Calculated properties

zirconium chromium sulfide (Zr4CrS4) in I4/m / DFT-PBEsol / density of states within about 0.2 eV of the Fermi level 0.478 states/eV per atom
AgSc2CSn in P4/mmm / DFT-r2SCAN / formation energy -0.41 eV/atom
potassium nickel bromide (K2NiBr4) in I4/mmm / AM05 / density of states within about 0.2 eV of the Fermi level 0.278 states/eV per atom / spin polarisation near the Fermi level 12.69 % / largest spin moment on one atom 0.264 μB
fluorite-type AuIn2 / AM05 / volume 23.2 Å³/atom; vs observed: volume 22.91 Å³/atom (diffraction)
TiRhCoCd intermetallic in F-43m / HISS / bulk modulus 196 GPa
SbSe2 in C2/m, +2% biaxial strain in the (001) plane / HSE06+D3 (remark: doubtful: the result may have an error that comes from the set-up or the analysis) / longest distance from Se to its first shell of neighbours 2.893 Å
BrClIn2O8Sb4 in I4/mmm / GW (G₀W₀@HSE06) / computed band gap 2.27 eV
HfAu5Zn4 intermetallic in P4/mmm, (001) plane strained biaxially by +1% / MACE-MPA-0 (machine-learned potential) / volume 16.9 Å³/atom
C6H4N2Se in P2_1/c, external pressure of 3 GPa / GW (G₀W₀@r2SCAN) / computed band gap 5.14 eV
BrCl3GaNa in Cm, uniaxial strain ∥ [010]: -1.2% / DFT (LDA) / computed band gap 3.57 eV
Ni2CuS6 in C2/m / PBEsol+DMFT / largest lasting moment of a d shell in the paramagnet 0.354 μB / largest instantaneous moment of a d shell 1.100 μB / mass enhancement of the quasiparticles 1.599
VMoCr2C2 in Pm / DFT-r2SCAN / mean distance from the V site to its 3 nearest neighbours 1.991 Å
strontium zinc oxide (SrZn2O3) in Immm / DFT-HSE06 / mean electron effective mass 0.30 m_e
MnS2 in P63mc, -3.6% biaxial strain in the (0001) plane / optPBE-vdW (remark: doubtful) / energy relative to the unstrained cell 15.92 meV/atom
titanium iron palladium arsenide (Ti2FePdAs2) in I-42d, external pressure of 2.5 GPa / DFT-PBEsol / volume 15.4 Å³/atom
ordered W0.5Mo0.5Ni in P4/mmm, lattice parameters set to WMoRu2 values / HSE12s / computed band gap 0.00 eV
titanium tungsten carbide (Ti2W2C3) in R3m / MACE-MPA-0 (machine-learned potential) (remark: without LO-TO splitting) / highest zone-center phonon frequency 625 cm-1
palladium gold carbide (Pd5AuC2) in C2 / HSE03 / density of states within about 0.2 eV of the Fermi level 0.260 states/eV per atom
Al8Cu2Ni2RuW3 in Fmmm / DFT-HSE06 / elastic Debye temperature 406.0 K
zincblende cadmium sulfide in F-43m / r2SCAN+D4 / mean electron effective mass 0.15 m_e; vs observed: CdS (wurtzite, P63mc): electron mass 0.208 m_e
Cd6S5Te in R3 / DFT-r2SCAN / formation energy -0.74 eV/atom
AgZrPd2 intermetallic in P6_3/mmc / DFT (LDA) / formation energy -0.44 eV/atom
Co3AlCu2 intermetallic in Amm2 / DFT-r2SCAN / net magnetic moment 0.85 μB/atom
BiSbO4 in I41/amd / DFT-r2SCAN / formation energy -1.32 eV/atom
HfN4RuTiZr in P2/m, (001)-plane biaxial strain: +4.5%, cell clamped out of plane / DFT-r2SCAN / mean distance to the nearest neighbour 2.258 Å / shortest distance from Ru to its first shell of neighbours 2.279 Å / longest distance from Ru to its first shell of neighbours 2.296 Å
zinc hafnium oxide (ZnHfO3) in R-3 / DFT-PBEsol / elastic constant C33 223.1 GPa / elastic constant C44 26.81 GPa / Poisson's ratio (Hill average) 0.389 / longitudinal speed of sound in a polycrystal 5.157 km/s / transverse speed of sound in a polycrystal 2.198 km/s / elastic Debye temperature 328.6 K
GaSiO3 in P-31m / G0W0+BSE / refractive index at 589 nm with excitons 1.825
CuRhAl4 in Cmmm / PET-OMat-S (machine-learned potential) (remark: without LO-TO splitting) / highest zone-center phonon frequency 414 cm-1
chromium nitride (Cr6N) in P-31m / DFT-PBEsol / volume 10.5 Å³/atom
Ta2Pt intermetallic in I4/mmm / PET-OMat-S (machine-learned potential) / volume 17.1 Å³/atom
niobium cobalt nickel silicide (Nb2Co3NiSi6) in R3m / DFT-r2SCAN / formation energy -0.32 eV/atom
TaNb11 intermetallic in Immm, (010)-plane biaxial strain: +1%, cell clamped out of plane / DFT-r2SCAN / mean distance to the nearest neighbour 2.862 Å / shortest distance from Nb to its first shell of neighbours 2.853 Å / longest distance from Nb to its first shell of neighbours 2.906 Å